1. CsVMo2O8 (space group P-3m1), P = 2 GPa: PW91 average volume per atom 18.1 Å³ per atom; vs observed: CsVMo2O8 (P-3m1) at ambient pressure: volume 18.45 Å³/atom (diffraction)